| Compound | Symmetry | Theory | Result | lab value |
|---|---|---|---|---|
| NaGd15Ti15PO48 | P1 | r²SCAN+U | calculated bandgap energy 1.02 eV | - |
| TaCr2C2As | P63/mmc | r2SCAN meta-GGA | B0 203 GPa | - |
| CaMgSiO4 olivine | - | PBE0 | V/N 12.2 Å³/atom | volume = 12.20 Å³/atom (diffraction) |
| CsV9Sn6Sb4Te | P6/mmm | a learned potential, on a structure that the potential relaxed and DFT didn't | volume of the MLFF-optimized structure without DFT optimization 22.53 Å³/atom; MLIP formation energy (MLIP-relaxed structure, no DFT relaxation) -0.254 eV atom⁻¹; ML-potential decomposition energy (negative if stable, structure relaxed by the potential and not by DFT) 58 meV/atom | - |
| BiCuSnO2S | P4/nmm | DD-r²SCANH with spin-orbit coupling | calculated bandgap energy 1.23 eV | - |
| Sr8NiFe6RhO24 | P4/mmm | r2SCAN meta-GGA | modulus of rigidity (G) 95 GPa; elastic modulus 238 GPa | - |
| Cu5ZnSe4(001) surface | P-4 | r2SCAN meta-GGA | electron work function 5.15 eV | - |
| Na2AgAuO2 | Fmmm | HSEsol | net magnetic moment μ 0.00 μ_B/atom | - |
| RbCd2AlTe4 | I-42m | r²SCAN+rVV10 | ΔHf -0.64 eV atom⁻¹ | - |
| MgAl2Te4 | I-42m | HSE06 hybrid DFT | calculated Eg (direct) 2.28 eV; calculated Eg^SOC 2.02 eV | - |
| Ca7Mg2Te4Se5 | Imm2 | G0W0 with spin-orbit coupling | calculated bandgap energy 3.09 eV | - |
| Ac6MoO12 | R-3 | r2SCAN meta-GGA | ΔHf -3.36 eV atom⁻¹ | - |
| LuTeBr(001) surface | Pmmn | r2SCAN meta-GGA | VBM depth below vacuum 5.53 eV | - |
| EuBi17Sb6Se35Br | Pm | r²SCAN+rVV10 | B0 30 GPa | - |
| B2 LuIr | Pm-3m | r²SCAN, from the Fermi surface | average plasma frequency 3.96 eV | - |
| BiSb3S6 | P21/m | r²SCAN+rVV10 | mass per unit volume 5.10 g cm⁻³; energy above the convex hull of competing phases 22 meV/atom; cohesive energy 3.27 eV atom⁻¹ | - |